Simulation summary

At the PET-OMat-S (machine-learned potential) level, Li2SrNb2O7 in Cmcm shows a volume of 12 Å³/atom. As measured, it has a volume of 11.74 Å³/atom (diffraction).
According to PBE+D3(BJ), rhombohedral ordered Cd0.5Hg0.5Te in R3m, #160 has a volume of 35 Å³/atom.
According to PBE, monoclinic ordered Hf0.5Ti0.5O2 in C2/m, #12 (C2/m ordering, 75% unlike pairs) has a volume of 13 Å³/atom.
At the PBEsol level, hexagonal MoN (molybdenum mononitride) in P6_3/mmc, #194 (-1% biaxial strain parallel to (0001)) shows a volume of 10 Å³/atom. Experimentally, unstrained MoN (P63mc) has a volume of 10.01 Å³/atom (diffraction).
According to MACE-MPA-0+D3(BJ) (machine-learned potential), hexagonal ordered Hg0.5Zn0.5S in P6_3mc, #186 (uniaxial strain ∥ [11-20]: +2.4%) has a volume of 23 Å³/atom.
At the CHGNet 0.3.0 (machine-learned potential) level, tetragonal AgInMo2O8 (silver indium molybdate) in I-4, #82 (15 GPa) shows a volume of 11 Å³/atom.
According to PBEsol, Ni2CuIn in F-43m has a volume of 13 Å³/atom.
At the PET-OMat-S (machine-learned potential) level, GeSi3O8 in P2/m shows a volume of 8 Å³/atom.
According to MACE-MPA-0 (machine-learned potential), hafnon (hafnium silicate) has a volume of 11 Å³/atom. In experiments on it, the volume is 10.73 Å³/atom (diffraction).
At the PBEsol level, ZrNbO4 in P4/mmm shows a volume of 10 Å³/atom.
At the MACE-MPA-0 (machine-learned potential) level, rhombohedral MgZnSn2O6 in R3, #146 (-0.75% biaxial strain parallel to (0001)) shows a volume of 12 Å³/atom.
At the r2SCAN level, orthorhombic PbSnSSe in Pmm2, #25 shows a volume of 28 Å³/atom.
At the r2SCAN level, cubic Zn3Sb2 (trizinc diantimonide) in Pn-3m, #224 shows a volume of 25 Å³/atom.
At the MACE-MPA-0 (machine-learned potential) level, tetragonal KLaZr2O6 in I-42m, #121 (1.5 GPa) shows a volume of 14 Å³/atom.
According to PBE, tetragonal Sr2TiCrO6 in P4/mmm, #123 (-2.25% biaxial strain parallel to (001)) has a volume of 11 Å³/atom.
At the r2SCAN level, tetragonal BaMgSn2O6 in P4/mmm, #123 shows a volume of 13 Å³/atom.
At the PBE level, tetragonal TiNbO4 in P-4m2, #115 shows a volume of 11 Å³/atom.
According to PBEsol, rhombohedral InGaO3 in R3c, #161 (-0.8% biaxial strain parallel to (0001)) has a volume of 11 Å³/atom. Measurements on unstrained InGaO3 (P63/mmc) find a volume of 11.42 Å³/atom (diffraction).
At the PET-OMat-S (machine-learned potential) level, B2 TiRu shows a volume of 15 Å³/atom. When it is measured, the volume is 14.47 Å³/atom (diffraction).
According to PBEsol, hexagonal InGaAl2N4 in P-6m2, #187 (2 GPa) has a volume of 11 Å³/atom.
According to PBEsol, tetragonal InAl2PAs2 in I-4m2, #119 (2 GPa) has a volume of 23 Å³/atom.
At the r2SCAN level, CsCl-type MgSc shows a volume of 23 Å³/atom.
According to LDA, CdI2-type germanium disulfide has a volume of 19 Å³/atom. Experimentally, GeS2 (I-42d) has a volume of 22.88 Å³/atom (diffraction).
According to PBE+U, orthorhombic chromium vanadate in Cmcm, #63 has a volume of 12 Å³/atom. Measurements on CrVO4 (Cmcm) find a volume of 11.38 Å³/atom (diffraction).
At the PBEsol level, tetragonal CsBrF in I4/mmm, #139 (+1.5% biaxial strain parallel to (001)) shows a volume of 31 Å³/atom.
According to rev-vdW-DF2, trigonal Ta2Nb4C3 in P-3m1, #164 has a volume of 14 Å³/atom.
At the PBEsol level, monoclinic Si2CGe in Cm, #8 shows a volume of 15 Å³/atom.
According to PBEsol, orthorhombic TiSnSe4 in Imma, #74 (-2.25% biaxial strain parallel to (001)) has a volume of 23 Å³/atom.
At the PET-MAD-S 1.6 (machine-learned potential) level, rhombohedral GaNbCGe in R3m, #160 (remark: doubtful: it relaxed to a cell whose proportions differ from the given one's by over 8%) shows a volume of 18 Å³/atom.
At the MACE-MPA-0 (machine-learned potential) level, tetragonal Mn2AuIn in P4/mmm, #123 (+1% biaxial strain parallel to (110)) shows a volume of 17 Å³/atom.
At the PBE level, rock-salt zirconium nitride in Fm-3m, #225 shows a volume of 12 Å³/atom. Experiment gives it a volume of 11.99 Å³/atom (diffraction).
According to PBEsol, orthorhombic WNbO4 in Cmmm, #65 (10 GPa) has a volume of 11 Å³/atom.